At the revTPSS level, manganese tungstate (P2/c, No. 13) shows an enthalpy of formation of -1.94 eV/atom. Measurements on it find a formation enthalpy of -1305 kJ/mol, or -2.254 eV/atom (monoclinic, 298 K). According to optB86b-vdW, chalcopyrite AgGaSe2 (I-42d) has an enthalpy of formation of -0.40 eV/atom. Experiment gives it a formation enthalpy of -239.4 kJ/mol (298 K, EMF). According to LDA, rhenium trichloride (R-3m, No. 166) has an enthalpy of formation of -0.91 eV/atom. As measured, it has a formation enthalpy of -263.8 kJ/mol (298 K). At the r²SCAN-L level, Nb2CAs MAX phase (P63/mmc, No. 194) shows an enthalpy of formation of -0.69 eV/atom. At the HSE06 level, alpha-germanium selenide shows an enthalpy of formation of -0.21 eV/atom. Experimentally, it has a formation enthalpy of -50.3 kJ/mol (298.15 K). At the rev-vdW-DF2 level, rock-salt CoO (Fm-3m) shows an enthalpy of formation of -0.74 eV/atom. As measured, CoO (Fm-3m) has a formation enthalpy of -239.07 kJ/mol (298 K). At the BEEF-vdW, with its ensemble's spread level, tephroite (manganese orthosilicate) shows an enthalpy of formation of -2.09 eV/atom. As measured, Mn2SiO4 (Pnma) has a formation enthalpy of -413.5 kcal/mol, or -2.562 eV/atom (tephroite, 298 K). According to optB88-vdW, α-tin monoxide (P4/nmm, No. 129) has an enthalpy of formation of -1.46 eV/atom. In experiments on SnO (P4/nmm), the formation enthalpy is -285 kJ/mol (298 K). According to r²SCAN+rVV10, L21 VRu2Si has an enthalpy of formation of -0.65 eV/atom. According to HSEsol, barium iridate (Pm-3m, No. 221) has an enthalpy of formation of -1.61 eV/atom. At the optB86b-vdW level, MnP-type platinum monogermanide shows an enthalpy of formation of -0.46 eV/atom. As measured, it has a formation enthalpy of -90.79 kJ/mol (direct synthesis calorimetry). At the r²SCAN+rVV10 level, rock-salt YbSe (Fm-3m) shows an enthalpy of formation of -2.29 eV/atom. Experimentally, YbSe (Fm-3m) has a formation enthalpy of -443.9 kJ/mol (298 K). According to optB88-vdW, diopside (CaMgSi2O6) (C2/c) has an enthalpy of formation of -3.18 eV/atom. As measured, it has a formation enthalpy of -3206.2 kJ/mol (diopside, 298 K). At the r²SCAN+rVV10 level, dolerophanite (copper oxysulfate) shows an enthalpy of formation of -1.12 eV/atom. Measurements on it find a formation enthalpy of -917 kJ/mol (powder, 298.15 K, HCl solution calorimetry). According to optB86b-vdW, o-lithium borohydride has an enthalpy of formation of -0.35 eV/atom. Experimentally, it has a formation enthalpy of -190.8 kJ/mol (298 K). At the MS2 level, tetragonal Mo5Si3 (I4/mcm) shows an enthalpy of formation of -0.31 eV/atom. Experimentally, Mo5Si3 (I4/mcm) has a formation enthalpy of -0.369 eV/atom (298 K).